DFT results

formula; space group; case; theory; remark; result; experiment
potassium cyanide; P6_3mc, #186; -; HSE06 hybrid DFT; -; theoretical electronic band gap 7.1 eV; -
VCuAgF8; P-1, #2; -; r2SCAN+U; -; net spin moment 0.0 Bohr magnetons per atom; -
ZrNTe; R-3m, #166; -; r2SCAN meta-GGA; -; average volume per atom 21 Å³ per atom; -
Pd3In; P63/mmc; -; GGA-PBE; -; ΔHf -0.4 eV atom⁻¹; Pd3In (I4/mmm): formation enthalpy = -0.5509 eV/atom (powder, 320 K, liquid-tin solution calorimetry)
Hf2ZrGeO8; I-42m; -; evGW0; -; theoretical electronic band gap 6.8 eV; -
SmZn5; P6/mmm; compare: unasked; RPBE; 4f levels left out; "V_RPBE 18.21 Å³ per atom; RPBE formation energy -0.291 eV atom⁻¹"; volume = 17.68 Å³/atom (diffraction)
HfAsPS2; P3m1, #156; -; HSE06 hybrid DFT; -; theoretical minimum direct band gap 1.53 eV; -
La5NiSnAs; Fmmm; -; r2SCAN meta-GGA; -; ΔHf -0.8 eV atom⁻¹; -
CoV3B2; Amm2, #38; -; r2SCAN meta-GGA; -; ΔHf -0.6 eV atom⁻¹; -
Rh7MgH2; Fm-3m, #225; -; r2SCAN meta-GGA; -; net spin moment 0.0 Bohr magnetons per atom; -
InLuCsF7; Amm2, #38; -; HSE06 hybrid DFT; -; net spin moment 0.0 Bohr magnetons per atom; -
VSiN2; R-3m; no spin; r2SCAN meta-GGA; -; "modulus of rigidity (G) 231 GPa; E 556 GPa"; -
NbO2I; Pnma, #62; -; HSE06 hybrid DFT; -; theoretical minimum direct band gap 2.16 eV; -
LuPb2TlS4; Cmmm, #65; -; r2SCAN+rVV10; -; average volume per atom 25 Å³ per atom; -
LaRu3SiB; P-6m2; -; r2SCAN meta-GGA; -; ΔHf -0.5 eV atom⁻¹; -
Fe3CoO6; Cm, #8; -; r2SCAN+U; -; ΔHf -1.5 eV atom⁻¹; -
PtTaSi; Pnma, #62; -; GGA-PBE; -; ΔHf -0.7 eV atom⁻¹; -
KCd2Bi2; Pnma; no spin; r2SCAN meta-GGA; -; "density ρ 6.87 g cm⁻³; cohesive energy 1.73 eV atom⁻¹; electronic DOS g(EF) 0.388 per eV per atom"; -
HgAgSbSe3; Cmc2_1, #36; -; HSE06 hybrid DFT; -; theoretical electronic band gap 1.0 eV; -
ordered Mg0.8Cd0.2Te; I-4, #82; -; DD-r2SCANH with spin-orbit coupling; -; Eg^dir − Eg (DD-r2SCANH) 0.00 eV; -
BaVS3; P21/c; -; r2SCAN meta-GGA; -; "largest site-resolved magnetic moment 1.25 Bohr magnetons; Js 0.10 T; magnitude of the spin polarization at the Fermi level 88 %; lowest energy among non-FM spin configurations, referenced to FM 2 meV per magnetic atom"; -
HgSr2F6; I4/mmm, #139; -; HSE06 hybrid DFT; -; theoretical electronic band gap 4.6 eV; -
MoKF4; C2/c, #15; -; r2SCAN meta-GGA; -; "max. AM spin splitting 0.03 eV; average altermagnetic (AM) splitting of opposite-spin bands 0.006 eV; energy gain of the most stable altermagnetic configuration over the lowest non-altermagnetic one 0.0 meV per magnetic atom"; -
Y2Au2Zn; Immm; -; r2SCAN meta-GGA; -; incompressibility 91 GPa; -
Cr3K4Br7F6; P-6, #174; -; r2SCAN+U; -; "largest site-resolved magnetic moment 2.48 Bohr magnetons; Js 0.00 T; lowest energy among non-FM spin configurations, referenced to FM -11 meV per magnetic atom"; -
Ag7Br9; Imm2, #44; -; HSEsol; -; ΔHf -0.4 eV atom⁻¹; -
magnesium carbodiimide; I-42d, #122; -; r2SCANh; -; theoretical electronic band gap 5.1 eV; -
MoVCl6; Fdd2, #43; -; r2SCAN+U+rVV10; -; density ρ 3.13 g cm⁻³; -
Re3S2I2Br3; C2/m; -; GGA-PBE; -; theoretical minimum direct band gap 1.73 eV; -
Ca2FeO3Cl; P4/nmm; -; r2SCAN meta-GGA; -; net spin moment 0.0 Bohr magnetons per atom; -
Co2FeMn4; P4/nmm, #129; -; r2SCAN meta-GGA; -; theoretical electronic band gap 0.0 eV; -
Cr2TbSi2; I4/mmm, #139; -; r2SCAN meta-GGA; 4f moments left out; net spin moment 0.0 Bohr magnetons per atom; -